crystal, symmetry, measured, method, volume [Å³/atom]
Tb(SeO3)Cl, Pnma, -, r²SCAN, 18.8
hexagonal InN3Ti4, P63/mmc, -, r²SCAN, 11.8
orthorhombic As2F12MnO4S2, Fdd2, volume 14.80 Å³/atom (diffraction), r2SCAN+U, 14.7
orthorhombic MgO10V4, Amm2, -, r2SCAN+U, 13.5
triclinic F2FeS6, P-1, -, r2SCAN+rVV10, 18.5
monoclinic BaMg2O7Si2, C2/c, volume 13.19 Å³/atom (diffraction), r²SCAN, 13.2
orthorhombic GeMnO4, Cmmm, -, r2SCAN+U, 9.3
triclinic La3O7Ta, P-1, -, r²SCAN, 15.3
O3-NaScO2, R-3m, volume 11.77 Å³/atom (diffraction), r²SCAN, 11.6
Ba3SrSi8O8N8, P1, "volume 13.40 Å³/atom (300 K, diffraction)", r²SCAN, 13.5
chalcopyrite AlAs2Ga, -, -, r²SCAN, 22.8
monoclinic Fe2LiN3Sr2, C2/c, -, r²SCAN, 15.3